Simulation summary

At the optB88-vdW level, a neutral P vacancy (next to 2 Ca, 4 Cd and 1 Sr) in SrCaCd4P4 [C2/m] (30-atom cell) shows a calculated widest gap near the Fermi level of 0.489 eV and a calculated gap between filled and empty levels of 0.000 eV. According to r²SCAN, N substituting for O in ZnO [P42/mnm] (1 in 16) has a calculated widest gap near the Fermi level of 0.845 eV and a calculated gap between filled and empty levels of 0.148 eV. Experimentally, undoped ZnO (wurtzite, P63mc) has a band gap of 3.35 eV (300 K, direct). According to GGA-PBEsol, Ge substituting for Ga (Ge<sub>Ga</sub>) in CuPt-ordered Ga<sub>0.5</sub>Al<sub>0.5</sub>As [R3m] (1 in 7) has a calculated widest gap near the Fermi level of 0.529 eV and a calculated gap between filled and empty levels of 0.000 eV. According to HSE, Sb substituting for S (Sb<sub>S</sub>) (site 1 of 4) in ordered W<sub>0.75</sub>Mo<sub>0.25</sub>S<sub>2</sub> [Pmm2] (1 in 16) has a calculated widest gap near the Fermi level of 0.968 eV and a calculated gap between filled and empty levels of 0.000 eV. In the lab, W0.75Mo0.25S2 (alloy, P63/mmc) shows a band gap of 2.27 eV (1 layer, 300 K, scanning tunnelling spectroscopy).